Calculated properties

According to hybrid DFT (HSE06), monoclinic ordered Cs0.5Rb0.5BiS2 [#5] (applied [100]–[010] shear of +2.4%) has a lowest zone-center optical phonon frequency (negative if imaginary) of 35.20 cm⁻¹.
At the PET-MAD-S 1.6 (machine-learned potential) level, monoclinic PdPt5 intermetallic [#12] shows a lowest zone-center optical phonon frequency (negative if imaginary) of 60.41 cm⁻¹.
According to DFT (LDA), zincblende cadmium sulfide [#216] (+1% axial strain in the [001] direction) has a mean atomic volume of 24.4 Å³ per atom. In the lab, unstrained CdS (F-43m) shows a volume of 24.81 Å³/atom (diffraction).
At the DD-r2SCANH level, tetragonal ordered MgGe0.5Si0.5As2 [#82] shows a calculated band gap E_g of 1.97 eV.
According to HSE06+D3(BJ), tetragonal ordered HgBr0.5I0.5 [#101] has a density of electronic states g(E) within roughly 0.2 eV on either side of the Fermi level of 0.709 states/eV per atom.
According to DFT-PBEsol, ferroelectric lithium niobate [#161] (+0.5% (11-20) biaxial strain) has a lowest zone-center optical phonon frequency (negative if imaginary) of 146.2 cm⁻¹.
According to HSE12s, tetragonal MgAg2Cu intermetallic [#139] (-1.2% (110) biaxial strain) has a calculated band gap E_g of 0.00 eV.
At the rVV10 level, trigonal HfS2Se4Zr2 [#156] shows a mean atomic volume of 24.9 Å³ per atom.
According to DFT (r2SCAN), trigonal indium aluminum nitride In2AlN3 [#164] (under 9 GPa) has a lowest zone-center optical phonon frequency (negative if imaginary) of 124.8 cm⁻¹, a mean κ_lat (T = 300 K) of 13.76 W/(m K), a phonon thermal conductivity perpendicular to the c-axis at room temperature of 13.20 W/(m K), a κ_L,c(300 K) of 14.86 W/(m K) and an isotropic average of the lattice thermal conductivity tensor at room temperature in the absence of isotopic disorder of 13.77 W/(m K).
At the PET-OMat-S (machine-learned potential) level, CaZn2GaSi [I4mm] (on the lattice of SrZn2GaSi) (remark: without LO-TO splitting) shows an ω_max(Γ) of 301 cm⁻¹.
According to DFT (r2SCAN), tetragonal InPS4 [#82] (+0.5% axial strain in the [001] direction) has an average lateral strain of -0.237 %.
At the PET-OMat-S (machine-learned potential) level, orthorhombic NbMo5 intermetallic [#65] shows a mean atomic volume of 16.2 Å³ per atom.
At the hybrid DFT (HSE06) level, NiCu3In2 [P-3m1] (+2.4% biaxial strain in the (10-10) plane) (remark: doubtful) shows a total energy per atom referenced to zero strain of 5.243 meV atom⁻¹.
At the M11 level, Al2CS [P-4m2] (at 4.5 GPa) shows a calculated band gap E_g of 5.83 eV.
At the DFT-PBEsol level, Na4Br3I [I-42m] shows a bulk modulus K of 13 GPa.
At the r2SCAN-L level, tetragonal Rh5Ni intermetallic [#123] (+2% axial strain in the [001] direction) shows a mean atomic volume of 13.6 Å³ per atom.
At the PET-OMAD-S (machine-learned potential) level, rhombohedral LaPd2Ga intermetallic [#166] shows a mean atomic volume of 20.3 Å³ per atom.
At the DFT (r2SCAN) level, SrCaLa4In2N2 [I4/mmm] (+2.4% uniaxial strain along [110]) shows an average lateral strain of -0.567 %.
According to hybrid DFT (HSE06), LuSi2TaO8 [I-4m2] has a calculated direct gap E_g,dir of 5.400 eV and a hole effective mass m_h* harmonically averaged over directions of 2.630 m_0.
At the hybrid DFT (HSE06) level, orthorhombic ordered Ba0.75Sr0.25O [#65] shows a mean atomic volume of 20.1 Å³ per atom.
At the DFT (LDA) level, trigonal Ba3OS2 [#164] (+0.8% axial strain in the [1-100] direction) shows a calculated band gap E_g of 1.81 eV.
At the DFT (r2SCAN) level, orthorhombic HfPd5 intermetallic [#65] shows a formation energy per atom of -0.65 eV atom⁻¹.
At the DFT-PBEsol level, ScV2B6 [P6/mmm] shows a room-temperature resistivity of 9.8 μΩ-cm.
At the AM05 level, orthorhombic RuRh intermetallic [#59] shows a calculated band gap E_g of 0.00 eV.